DFT results

Cs1 Li1 O4 Se1 (space group F-43m, no. 216)
functional: r²SCAN
theoretical minimum direct band gap: 4.938 eV

half-Heusler TiPtGe (space group F-43m)
functional: HSE
theoretical minimum direct band gap: 2.566 eV

Ag2 Se3 Si1 (space group Cmc2_1, no. 36)
functional: HSE
theoretical minimum direct band gap: 1.821 eV

Ba3 O9 Pb1 Zr2 (space group P-3m1, no. 164), -2.25% biaxial strain parallel to (0001)
functional: GGA-PBEsol
theoretical minimum direct band gap: 3.469 eV

wurtzite GaP (space group P63mc), +1.5% biaxial strain in the (10-10) plane
functional: TASK
theoretical minimum direct band gap: 2.234 eV
measured: GaP (wurtzite, P63mc): band gap 2.13 eV (nanostructure, 4 K)

Al1 As1 Ga1 Sb1 (space group Pmm2, no. 25)
functional: PBEsol+D3
theoretical minimum direct band gap: 0.383 eV

In1 Ir1 Mg1 Zr1 (space group F-43m, no. 216), +1.5% biaxial strain parallel to (001)
functional: optB88-vdW
theoretical minimum direct band gap: 1.210 eV

InGaAl4N3P3 (space group Cm)
functional: r2SCAN0+SOC
theoretical minimum direct band gap: 2.154 eV

Rb2AuCuS2 (space group C2/m)
functional: HSE
theoretical minimum direct band gap: 2.484 eV

Ag2 Ga1 In1 O4 (space group P-3m1, no. 164)
functional: GGA-PBEsol
theoretical minimum direct band gap: 1.215 eV

CdZn5S4Se2 (space group P3m1), +1.12% shear strain between [11-20] and [1-100]
functional: HSE
theoretical minimum direct band gap: 1.813 eV
ΔE vs. the undeformed cell: 0.242 meV/atom
shear stress: 0.317 GPa

ordered MgSe0.5Te0.5 (space group R-3m, no. 166), at a pressure of 2 GPa
functional: GGA-PBEsol
theoretical minimum direct band gap: 1.399 eV

GeS2 (space group P3121)
functional: r²SCAN
theoretical minimum direct band gap: 2.335 eV

As5 Ga3 In3 Sb1 (space group Pmm2, no. 25)
functional: HSE
theoretical minimum direct band gap: 0.350 eV
directional harmonic mean hole mass ⟨1/mh*⟩⁻¹: 0.075 m_e

ordered In0.75Ga0.25P (space group Pmm2, no. 25)
functional: HSE
theoretical minimum direct band gap: 1.571 eV
measured: In0.75Ga0.25P (P63mc): band gap 1.6 eV (nanostructure, 10 K, photoluminescence assigned to band-to-band emission)

H4 In3 S4 Tl1 (space group P1, no. 1)
functional: HSE06+D3(BJ)
theoretical minimum direct band gap: 2.206 eV

Bi1 Rh1 Se1 (space group P2_13, no. 198), using the RhSbSe cell parameters
functional: HISS
theoretical minimum direct band gap: 1.330 eV

ZnV2O6 (space group Amm2), +1% biaxial strain in the (001) plane
functional: DD-r2SCANH
theoretical minimum direct band gap: 4.608 eV
measured: unstrained ZnV2O6 (C2/m): smallest direct gap 2.6 eV (powder, diffuse reflectance)

Ge2 Pb1 Si2 (space group Cm, no. 8)
functional: HSE
remark: doubtful
theoretical minimum direct band gap: 0.313 eV

Sc2AlN3 (space group I4/mmm), at 4.5 GPa
functional: GAM
theoretical minimum direct band gap: 0.401 eV

Ca1 Ga1 O1 P1 (space group P3m1, no. 156)
functional: PBEsol+D3(BJ)
theoretical minimum direct band gap: 2.363 eV

I2 K1 Tl1 (space group R3m, no. 160)
functional: DD-RSH-CAM
theoretical minimum direct band gap: 4.539 eV

As2 Cd1 Mg1 Rb2 (space group P-4m2, no. 115), using the K2MgCdAs2 cell parameters
functional: HSEsol
theoretical minimum direct band gap: 1.390 eV

ordered Si0.5Ge0.5 (space group Pmm2, no. 25)
functional: HISS
theoretical minimum direct band gap: 1.470 eV

Be2 Mg2 Se3 Te1 (space group R3m, no. 160), -2% axial strain in the [1-100] direction
functional: DD-RSH-CAM
theoretical minimum direct band gap: 2.479 eV

C1 O3 Sr1 (space group R3m, no. 160), uniaxially strained by +1.5% along [0001], zero transverse strain
functional: GGA-PBEsol
theoretical minimum direct band gap: 4.540 eV

MgCd2Zn3Te6 (space group P3m1)
functional: B3LYP
theoretical minimum direct band gap: 1.839 eV

Cd1 Ge1 O5 Zr1 (space group C2/c, no. 15)
functional: HISS
theoretical minimum direct band gap: 5.539 eV

Ba1 Be1 O4 Si1 (space group Cm, no. 8)
functional: DFT-LDA
theoretical minimum direct band gap: 4.721 eV

S5 Se1 Sn3 (space group P3m1, no. 156), +1.5% biaxial strain parallel to (0001)
functional: RS-DDH+SOC
theoretical minimum direct band gap: 1.906 eV

SnSi5 (space group I-4m2)
functional: DFT-LDA
theoretical minimum direct band gap: 0.229 eV

K1 S2 Y1 (space group P6_3/mmc, no. 194), using the RbYS2 cell parameters
functional: vdW-DF-cx
theoretical minimum direct band gap: 2.958 eV